crystal, space group, case, theory, result, measured
Heusler ZrCu2Al, -, -, r2SCAN+SOC, electronic density of states near the Fermi level (within about 0.2 eV) 0.292 states/eV per atom; average Fermi velocity 7.695 10⁵ m/s, -
AuIn2, Fm-3m, +1.6% biaxial strain in the (001) plane, PBEsol, electronic density of states near the Fermi level (within about 0.2 eV) 0.348 states/eV per atom; average Fermi velocity 11.39 10⁵ m/s; ħω_p (directional average) 7.347 eV; intraband plasma energy for polarisation parallel to the basal plane 7.434 eV; ωp ∥ c 7.169 eV; (ρλ)_avg over directions 11.22 10⁻¹⁶ Ω m², -
niobium carbide, P63/mmc, on the lattice of NbN, PBEsol, electronic density of states near the Fermi level (within about 0.2 eV) 0.530 states/eV per atom; Hill shear modulus 148.3 GPa; VRH Young's modulus 394.0 GPa; elastic stiffness c11 650.7 GPa; elastic stiffness c12 262.5 GPa; elastic stiffness c13 239.1 GPa, "unstrained NbC (Fm-3m): shear modulus = 182 GPa, Young's modulus = 488 GPa (room-temperature experiment of Brown et al. 1966)"
3R-CaSi2, R-3m, -, LDA, electronic density of states near the Fermi level (within about 0.2 eV) 0.285 states/eV per atom; average Fermi velocity 4.076 10⁵ m/s, -
rock-salt scandium antimonide, -, -, PBE, electronic density of states near the Fermi level (within about 0.2 eV) 0.180 states/eV per atom; average Fermi velocity 6.593 10⁵ m/s; ħω_p (directional average) 2.775 eV; (ρλ)_avg over directions 42.83 10⁻¹⁶ Ω m², -
CoNiGe2, P4/mmm, on the lattice of CoNiSi2, r²SCAN, electronic density of states near the Fermi level (within about 0.2 eV) 0.522 states/eV per atom; average Fermi velocity 4.715 10⁵ m/s; ħω_p (directional average) 6.067 eV; intraband plasma energy for polarisation parallel to the basal plane 6.274 eV; ωp ∥ c 5.630 eV; (ρλ)_avg over directions 8.066 10⁻¹⁶ Ω m², -
TiRu, Pm-3m, on the lattice of VRu, PBE+SOC, electronic density of states near the Fermi level (within about 0.2 eV) 0.253 states/eV per atom; average Fermi velocity 7.626 10⁵ m/s, -
CoCuAl3, P3m1, -, PW91, electronic density of states near the Fermi level (within about 0.2 eV) 0.275 states/eV per atom, -
MoRu3, P-6m2, -, r²SCAN, electronic density of states near the Fermi level (within about 0.2 eV) 0.929 states/eV per atom; average Fermi velocity 4.804 10⁵ m/s; ħω_p (directional average) 7.111 eV; intraband plasma energy for polarisation parallel to the basal plane 7.392 eV; ωp ∥ c 6.514 eV; (ρλ)_avg over directions 5.583 10⁻¹⁶ Ω m², -
hexagonal close-packed yttrium, -, +1.5% biaxial strain in the (0001) plane, AM05, electronic density of states near the Fermi level (within about 0.2 eV) 1.893 states/eV per atom; average Fermi velocity 2.739 10⁵ m/s; ΔE vs. the undeformed cell 3.790 meV atom⁻¹; average in-plane stress (σxx + σyy)/2 (tensile > 0) 1.317 GPa, -
B1 zirconium nitride, -, -, LDA, electronic density of states near the Fermi level (within about 0.2 eV) 0.321 states/eV per atom; average Fermi velocity 10.51 10⁵ m/s; ħω_p (directional average) 9.023 eV; (ρλ)_avg over directions 6.475 10⁻¹⁶ Ω m², "ZrN (Fm-3m): plasma energy = 8.08 eV (film, Drude-Lorentz fit to a published dielectric function)"
SrCu2Si2, I4/mmm, -, PBEsol, electronic density of states near the Fermi level (within about 0.2 eV) 0.319 states/eV per atom; Hill shear modulus 60.97 GPa; VRH Young's modulus 150.5 GPa; elastic stiffness c11 183.2 GPa; elastic stiffness c12 31.67 GPa; elastic stiffness c13 63.47 GPa, -
NbGeSb, P4/nmm, -, PBEsol, electronic density of states near the Fermi level (within about 0.2 eV) 0.260 states/eV per atom; ħω_p (directional average) 2.240 eV; intraband plasma energy for polarisation parallel to the basal plane 2.268 eV; ωp ∥ c 2.183 eV; (ρλ)_avg over directions 42.27 10⁻¹⁶ Ω m²; basal-plane ρλ 39.10 10⁻¹⁶ Ω m², -
NaAlSi, P4/nmm, -, r²SCAN, electronic density of states near the Fermi level (within about 0.2 eV) 0.097 states/eV per atom; ħω_p (directional average) 1.608 eV; intraband plasma energy for polarisation parallel to the basal plane 1.955 eV; ωp ∥ c 0.338 eV; (ρλ)_avg over directions 82.49 10⁻¹⁶ Ω m²; basal-plane ρλ 57.19 10⁻¹⁶ Ω m², -
platinum, -, +2.4% shear strain between [110] and [001], PBE, electronic density of states near the Fermi level (within about 0.2 eV) 1.758 states/eV per atom; average Fermi velocity 4.300 10⁵ m/s; ħω_p (directional average) 8.858 eV; (ρλ)_avg over directions 3.562 10⁻¹⁶ Ω m², unstrained Pt (Fm-3m): plasma energy = 5.15 eV (Drude fit by eye to infrared optical constants)
NbMo2, I4/mmm, -, r²SCAN, electronic density of states near the Fermi level (within about 0.2 eV) 0.458 states/eV per atom; average Fermi velocity 7.808 10⁵ m/s; Hill shear modulus 102.2 GPa; VRH Young's modulus 268.4 GPa; elastic stiffness c11 434.6 GPa; elastic stiffness c12 144.6 GPa, -